chalcopyrite As2SnZn
functional: PBEsol
elastic constant C44: 42.16 GPa
νH: 0.277
longitudinal wave velocity of the polycrystalline aggregate: 4.328 km s⁻¹
S-wave velocity of the polycrystalline material: 2.405 km s⁻¹
θD from the mean sound velocity: 272.5 K
experiment: transverse speed of sound 2.49 km/s, Debye temperature 271 K (from data near 4 K, thermal conductivity)

KLaS2 (#166)
functional: PET-OMAD-S (machine-learned potential)
elastic constant C44: 19.89 GPa
νH: 0.275
longitudinal wave velocity of the polycrystalline aggregate: 4.188 km s⁻¹
S-wave velocity of the polycrystalline material: 2.333 km s⁻¹
θD from the mean sound velocity: 254.0 K

B2 AlCo
functional: PBEsol
elastic constant C44: 154.4 GPa
νH: 0.246
longitudinal wave velocity of the polycrystalline aggregate: 7.469 km s⁻¹
S-wave velocity of the polycrystalline material: 4.337 km s⁻¹
θD from the mean sound velocity: 639.7 K
experiment: Debye temperature 630 K (calorimetric, adiabatic low-temperature calorimetry)

AsGa2InP2 (#156)
functional: PET-OMat-S (machine-learned potential)
elastic constant C44: 32.16 GPa
νH: 0.259
Vickers hardness HV from an empirical formula: 5.451 GPa
longitudinal wave velocity of the polycrystalline aggregate: 4.928 km s⁻¹
S-wave velocity of the polycrystalline material: 2.812 km s⁻¹
θD from the mean sound velocity: 323.9 K

rutile-type O2Os
functional: PET-OMAD-S (machine-learned potential)
elastic constant C44: 90.41 GPa
νH: 0.369

WNbSi4 (P4/mmm)
functional: PET-OMAD-S (machine-learned potential)
elastic constant C44: 150.1 GPa
νH: 0.206
longitudinal wave velocity of the polycrystalline aggregate: 6.869 km s⁻¹
S-wave velocity of the polycrystalline material: 4.179 km s⁻¹
θD from the mean sound velocity: 571.9 K

Ga2S3 (#167)
functional: PET-OMAD-S (machine-learned potential)
elastic constant C44: 18.14 GPa
νH: 0.356
longitudinal wave velocity of the polycrystalline aggregate: 5.449 km s⁻¹
S-wave velocity of the polycrystalline material: 2.574 km s⁻¹
θD from the mean sound velocity: 329.0 K

CuNb2Ru (#123)
functional: PET-OMAD-S (machine-learned potential)
elastic constant C44: 74.53 GPa
νH: 0.388
longitudinal wave velocity of the polycrystalline aggregate: 5.021 km s⁻¹
S-wave velocity of the polycrystalline material: 2.148 km s⁻¹
θD from the mean sound velocity: 292.2 K

C3Hf2Ti (#164)
functional: PET-OMAD-S (machine-learned potential)
elastic constant C44: 184.7 GPa
νH: 0.206
longitudinal wave velocity of the polycrystalline aggregate: 6.532 km s⁻¹
S-wave velocity of the polycrystalline material: 3.973 km s⁻¹
θD from the mean sound velocity: 579.3 K

AlCu2Nb (#225)
functional: LDA
elastic constant C44: 76.11 GPa
νH: 0.386
longitudinal wave velocity of the polycrystalline aggregate: 5.572 km s⁻¹
S-wave velocity of the polycrystalline material: 2.404 km s⁻¹
θD from the mean sound velocity: 340.4 K

NbIr (P4/mmm)
functional: PET-OMAD-S (machine-learned potential)
elastic constant C44: 119.6 GPa
νH: 0.337
longitudinal wave velocity of the polycrystalline aggregate: 4.975 km s⁻¹
S-wave velocity of the polycrystalline material: 2.468 km s⁻¹
θD from the mean sound velocity: 330.3 K

AlRu (#194)
functional: MACE-MPA-0 (machine-learned potential)
elastic constant C44: 82.26 GPa
νH: 0.321
longitudinal wave velocity of the polycrystalline aggregate: 5.942 km s⁻¹
S-wave velocity of the polycrystalline material: 3.050 km s⁻¹
θD from the mean sound velocity: 422.5 K
experiment: AlRu (Pm-3m): Poisson's ratio 0.28 (polycrystal, experimental column of Table 8)